DFT results

Q: What does r2SCAN+rVV10 give for Ga(CO3)F (No. 20)?
A: The calculated VBM–CBM gap is 4.54 eV.

Q: What does DFT-r2SCAN give for Mn3CrSe6 (R-3)?
A: The calculated VBM–CBM gap is 0.00 eV.

Task: estimate the r2SCAN+rVV10 result for LaCdAsO (P4/nmm).
Answer: calculated VBM–CBM gap 1.60 eV

Q: What does DFT-r2SCAN give for indium ruthenium oxide (In2RuO6) (No. 60)?
A: The calculated VBM–CBM gap is 0.00 eV.

Task: estimate the DFT-HSE06 result for Mg7Al22O40 (Cm).
Answer: calculated VBM–CBM gap 5.60 eV

Q: What does r2SCAN+rVV10 give for tin iridium oxide (SnIr2O6) (No. 162)?
A: The calculated VBM–CBM gap is 0.00 eV.

Task: estimate the DFT-HSE06 result for Ba4MnTi3(BO3)8 (No. 167).
Answer: calculated VBM–CBM gap 3.44 eV

Task: estimate the DFT-r2SCAN result for MgAl2SiO6 (No. 14).
Answer: calculated VBM–CBM gap 5.30 eV

Task: estimate the r2SCAN+rVV10 result for zirconium molybdenum oxide (ZrMoO5) (No. 2).
Answer: calculated VBM–CBM gap 3.41 eV

Q: What does DFT-HSE06 give for scandium aluminum carbide (ScAl3C3) (No. 61)?
A: The calculated VBM–CBM gap is 0.78 eV.

Q: What does DFT-HSE06 give for Ba2Zn4Mn2As2Te5 (No. 119)?
A: The calculated VBM–CBM gap is 0.80 eV.

Task: estimate the DFT-PBEsol result for the Sc-Ti-Co-Pd compound ScTi4Co3Pd12 (No. 160).
Answer: calculated VBM–CBM gap 0.00 eV

Q: What does r2SCANh give for gallium aluminum oxide (GaAlO3) (No. 161)?
A: The calculated VBM–CBM gap is 5.85 eV.
In the lab, GaAlO3 (alloy, R-3c) shows a band gap of 6.45 eV (film, XPS energy-loss onset).

Q: What does DFT-r2SCAN give for Zr4TaNbN6 (R3m)?
A: The calculated VBM–CBM gap is 0.00 eV.

Q: What does an optimally tuned hybrid with spin-orbit coupling give for yttrium rhodium tungsten oxide (YRhW3O12) (No. 148)?
A: The calculated VBM–CBM gap is 4.55 eV.

Task: estimate the DFT-HSE06 result for stannite Cu2CoGeS4.
Answer: calculated VBM–CBM gap 1.88 eV

Task: estimate the DFT-r2SCAN result for Sr4HfSiO8 (No. 65).
Answer: calculated VBM–CBM gap 4.65 eV

Task: estimate the DFT-r2SCAN result for ZnGeP2 (No. 115).
Answer: calculated VBM–CBM gap 0.44 eV
In the lab, ZnGeP2 (chalcopyrite, I-42d) shows a band gap of 2.2 eV (0 K, direct).

Q: What does r2SCAN+U+rVV10 give for FeCl2 (P-3m1)?
A: The calculated VBM–CBM gap is 2.91 eV.

Task: estimate the r2SCAN+U result for CdFe2Mo2O10 (P21/c).
Answer: calculated VBM–CBM gap 2.62 eV

Task: estimate the DFT-HSE06 result for Zn3SnGe2Sb2Te2 (No. 119).
Answer: calculated VBM–CBM gap 0.17 eV

Task: estimate the DFT-r2SCAN result for InSi3N5 (No. 19).
Answer: calculated VBM–CBM gap 2.89 eV

Task: estimate the DFT-HSE06 result for GaGe2As (No. 160).
Answer: calculated VBM–CBM gap 0.89 eV

Task: estimate the r2SCAN+rVV10 result for In2TeSe5 (No. 1).
Answer: calculated VBM–CBM gap 0.54 eV